DFT results

* Mo1 O5 P1 (space group P4/n): r2SCAN (remark: doubtful) conduction-band effective mass 1.49 m₀
* Ga4 In1 P5 (space group Imm2), +1.5% uniaxial strain along [100]: PBE conduction-band effective mass 0.08 m₀
* SnSi7C8 (space group Pm): r2SCAN conduction-band effective mass 0.35 m₀
* Ge1 O8 Sn3 (space group Pmmm), -0.5% biaxial strain in the (001) plane: PBEsol conduction-band effective mass 0.18 m₀
* Li1 Nb1 S3 (space group R3c): r2SCAN conduction-band effective mass 0.75 m₀
* Bi1 Ge2 In1 Te5 (space group P3m1): LAK (remark: doubtful: the gap is so narrow that the bands may be inverted) conduction-band effective mass 0.15 m₀
* K1 Na1 O3 Ti1 (space group C2/c): PBE (remark: doubtful) conduction-band effective mass 3.62 m₀
* α-NaAlO2 (space group R-3m), -0.5% uniaxial strain along [1-100]: revPBE conduction-band effective mass 0.39 m₀
* B4 Ga1 N5 (space group R3m): GFN1-xTB (tight binding) conduction-band effective mass 2.87 m₀
* Al3 As2 Sb1 (space group P3m1), -4.5% biaxial strain in the (0001) plane: GLLB-SC conduction-band effective mass 0.32 m₀
* bismuth oxyselenide (space group R3m): rev-vdW-DF2 conduction-band effective mass 0.33 m₀ [measured: Bi2O2Se (body-centred tetragonal, I4/mmm): electron mass 0.14 m_e (single crystal, in the basal plane, 10 K, ARPES)]
* Ba1 Hf2 O6 Pb1 (space group P4/mmm): SCAN conduction-band effective mass 0.84 m₀
* CdZnTe2 (space group P3m1): mBJ conduction-band effective mass 0.16 m₀
* Cd3 Mn1 Te4 (space group Pmm2): r2SCAN conduction-band effective mass 0.15 m₀
* Ga1 N3 Sc2 (space group I4/mmm): PBE conduction-band effective mass 0.25 m₀
* Sc5Al3N8 (space group R-3m), at 4 GPa: r2SCAN+rVV10 conduction-band effective mass 0.35 m₀
* iron disulphide (space group Pnnm), on the lattice of FeSe2: r2SCAN (remark: doubtful) conduction-band effective mass 1.75 m₀
* W3MoO12 (space group I4mm), +2.4% biaxial strain in the (001) plane: PBEsol (remark: doubtful: the gap is so narrow that the bands may be inverted) conduction-band effective mass 0.23 m₀
* Bi1 Cl2 F2 Na1 (space group P4mm): revTPSS conduction-band effective mass 0.39 m₀
* Al1 N1 O4 (space group P2₁): PBE conduction-band effective mass 0.57 m₀
* Na3 Nb1 Se4 (space group I4̄3m): r2SCAN conduction-band effective mass 0.96 m₀
* SrCaZr2O6 (space group Imm2): r2SCAN conduction-band effective mass 0.74 m₀
* Li2 Nb1 O6 Ta1 (space group R3), +2% uniaxial strain along [0001]: PBE (remark: doubtful) conduction-band effective mass 1.43 m₀
* Ga1 In1 N2 (space group Cm): PBEsol conduction-band effective mass 0.07 m₀